DFT results

Li2 O5 Si2 in Ccc2, no. 37 | PBEsol | lattice constant a 5.833 Å | lattice constant b 14.69 Å | lattice constant c 4.793 Å | density 2.427 g/cm³ | mean distance to the nearest neighbour 1.687 Å [experiment: a = 5.82, b = 14.625, c = 4.781 Å (powder, transmission XRD in a capillary, on the paper's own axes), density 2.454 g/cm³ (orthorhombic)]
Si4Ge3Sn in Pm, -0.75% biaxial strain in the (100) plane | PBE | lattice constant a 6.647 Å | lattice constant b 3.984 Å | lattice constant c 6.930 Å | density 4.061 g/cm³ | mean distance to the nearest neighbour 2.422 Å | shortest distance from Sn to its first shell of neighbours 2.572 Å
Cd1 S4 Se1 Zn4 in R3m, no. 160, ε_[11-20] = -2.4%, uniaxial | PBEsol | lattice constant a 3.891 Å | lattice constant c 48.24 Å | density 4.659 g/cm³ | mean distance to the nearest neighbour 2.344 Å | shortest distance from Zn to its first shell of neighbours 2.308 Å | longest distance from Zn to its first shell of neighbours 2.434 Å
Co3 O6 Pd1 Pt2 in C2/m, no. 12 | PBEsol | lattice constant a 4.866 Å | lattice constant b 8.428 Å | lattice constant c 6.119 Å | density 10.56 g/cm³ | mean distance to the nearest neighbour 1.910 Å | β of the conventional cell 105.4 °
Sc3Zn2InO8 in Cm | PBE | lattice constant a 17.87 Å | lattice constant b 3.410 Å | lattice constant c 5.945 Å | density 4.687 g/cm³ | mean distance to the nearest neighbour 2.045 Å | β of the conventional cell 96.14 °
Si2CGe in Cm, +2% biaxial strain in the (001) plane | PBEsol | lattice constant a 13.19 Å | lattice constant b 3.510 Å | lattice constant c 8.375 Å | density 3.778 g/cm³ | mean distance to the nearest neighbour 2.048 Å | shortest distance from Ge to its first shell of neighbours 2.309 Å
Hf1 Nb1 O8 Ta2 in Imm2, no. 44, ε_[010] = -1%, uniaxial | r2SCAN | lattice constant a 6.798 Å | lattice constant b 6.870 Å | lattice constant c 6.122 Å | density 8.843 g/cm³ | mean distance to the nearest neighbour 2.007 Å | shortest distance from Ta to its first shell of neighbours 1.942 Å
Mo2 Si6 W1 in C222, no. 21, ε_[001] = -1.6%, uniaxial | r2SCAN | lattice constant a 4.607 Å | lattice constant b 7.973 Å | lattice constant c 6.484 Å | density 7.590 g/cm³ | mean distance to the nearest neighbour 2.528 Å | shortest distance from Si to its first shell of neighbours 2.518 Å
4H-SiC in P63mc, no. 186, ε_[1-100] = +0.8%, uniaxial | PBEsol | lattice constant a 3.095 Å | lattice constant c 10.07 Å | density 3.203 g/cm³ | mean distance to the nearest neighbour 1.887 Å | shortest distance from Si to its first shell of neighbours 1.886 Å | longest distance from Si to its first shell of neighbours 1.895 Å [experiment: unstrained SiC (4H, P63mc): a = 3.073, c = 10.115 Å; unstrained SiC (mixed 4H and 6H, P63mc): density 3.21 g/cm³ (ceramic, sintered with 1.5 wt% C added, about 0.6 wt% O in powder)]
In2 Se1 Te1 in R3m, no. 160 | PBE+D3(BJ) | lattice constant a 4.171 Å | lattice constant c 25.30 Å | density 5.700 g/cm³ | mean distance to the nearest neighbour 2.747 Å
N3 Nb1 Ti2 in P-3m1, no. 164 | PBE | lattice constant a 3.035 Å | lattice constant c 7.522 Å | density 6.385 g/cm³ | mean distance to the nearest neighbour 2.137 Å | shortest distance from N to its first shell of neighbours 2.119 Å | longest distance from N to its first shell of neighbours 2.207 Å
Ag1 Mo3 in P2/m, no. 10, ε_[100] = +3%, uniaxial | LDA | lattice constant a 5.445 Å | lattice constant b 4.292 Å | lattice constant c 5.468 Å | density 10.73 g/cm³ | mean distance to the nearest neighbour 2.613 Å | shortest distance from Mo to its first shell of neighbours 2.546 Å